{"formula": "W2C", "sg": "Pbcn", "case": "dilute Nb solute", "xc": "r2SCAN meta-GGA", "enthalpy of solution of Nb [eV]": -1.13, "ΔH_sol(Nb) at saturation [eV]": -0.14, "Nb solute misfit volume ΔV [Å³]": 1.9}
{"formula": "HgCdTeSe", "sg": "Cc", "xc": "r2SCAN+rVV10", "theoretical bandgap [eV]": 0.22}
{"formula": "Co₄GeO₈", "sg": "F4̄3m", "xc": "r2SCAN meta-GGA", "cell volume per atom [A^3/atom]": 9.7}
{"formula": "Sc₂Rh₃Ga", "sg": "R3̄m", "xc": "r2SCAN meta-GGA", "ΔE_f [eV atom⁻¹]": -0.89}
{"formula": "MgPd₈Zn₂", "sg": "C2/m", "xc": "r2SCAN meta-GGA", "mean formation energy of a set of vacancies [eV]": 1.13}
{"formula": "U₃Fe₂Ge₇", "sg": "Cmmm", "xc": "r2SCAN meta-GGA", "magnetic moment [μ_B/atom]": 0.38, "experiment": "net moment = 0.275 μB/atom (at 2 K, by magnetisation measurements, on a single crystal)"}
{"formula": "AgPtPS2", "sg": "Cmc21", "xc": "HSE06 hybrid DFT", "magnetic moment [μ_B/atom]": 0.00}
{"formula": "ScNi5", "sg": "F-43m", "xc": "r2SCAN meta-GGA", "max. atomic moment [μB]": 0.87, "magnetization [T]": 0.36, "absolute spin polarisation at the Fermi level [%]": 79, "energy by which FM order is favored over the best competing order [meV per magnetic atom]": 17}
{"formula": "Ta2Nb", "sg": "Fmmm", "case": "(010) surface", "xc": "r2SCAN meta-GGA", "workfunction [eV]": 4.74}
{"formula": "stannite Cu₂CdSiTe₄", "xc": "derived from a search for surface states (r2SCAN+rVV10)", "surface-to-bulk band gap ratio (semilocal DFT) [%]": 100}
{"formula": "Ta₂Cr", "sg": "I4/mmm", "xc": "DFT-LDA", "G [GPa]": 52, "elastic modulus (E) [GPa]": 144}
{"formula": "Sr₂Ca₂N₃", "sg": "C2/m", "xc": "r2SCAN meta-GGA", "max. atomic moment [μB]": 0.67, "magnetization [T]": 0.00, "energy by which FM order is favored over the best competing order [meV per magnetic atom]": -1.8}
{"formula": "Mg3Ru2O7", "sg": "Cmc21", "xc": "r2SCAN meta-GGA", "magnetic moment [μ_B/atom]": 0.00}
{"formula": "Ca₃Au₃In(511) slab", "sg": "Pnma", "xc": "DFT (PBEsol)", "workfunction [eV]": 3.34}
{"formula": "HfMn₆Sn₆(0001) slab", "sg": "P6/mmm", "xc": "RPBE", "workfunction [eV]": 4.48}
{"formula": "lithium oxalate (Li₂C₂O₄)", "sg": "P2₁/c", "case": "(112̄) surface plane", "xc": "r2SCAN meta-GGA", "remark": "perhaps lowered by a distortion", "specific surface energy [J/m^2]": 0.77}
{"formula": "Zr3Se", "sg": "P42/n", "xc": "r2SCAN meta-GGA", "bulk elastic modulus [GPa]": 121}
{"formula": "Ga₂SiTe", "sg": "I4̄2d", "xc": "derived from HSE06+D3, and from the study of doping limits (r2SCAN, against HSE06's band edges)", "energy difference between the n-type and p-type doping limits [eV]": 0.82}
{"formula": "Cd₂Ge₂As₃P", "sg": "C2", "xc": "evGW0 from r2SCAN", "minimum vertical QP gap in eigenvalue-only self-consistent GW with fixed W (evGW0) [eV]": 0.73}
{"formula": "Sc₃P₂S", "sg": "Immm", "xc": "r2SCAN meta-GGA", "density [g/cm3]": 3.44, "E_compound − E_competing phases [meV/atom]": -7, "cohesive energy per atom [eV atom⁻¹]": 5.53, "D(E_F) [per eV per atom]": 0.27}
{"formula": "Hf₃Sn(303̄1) slab", "sg": "P6₃/mmc", "xc": "r2SCAN+rVV10", "workfunction [eV]": 4.13}
{"formula": "Re₂C", "sg": "P6₃/mmc", "xc": "r2SCAN meta-GGA", "magnetic moment [μ_B/atom]": 0.00}
{"formula": "ScVO₃", "sg": "Pnma", "xc": "r2SCAN+U", "cell volume per atom [A^3/atom]": 10.3}
{"formula": "La2S3", "sg": "Pnma", "case": "(201) surface", "xc": "r2SCAN+rVV10", "specific surface energy [J/m^2]": 0.77}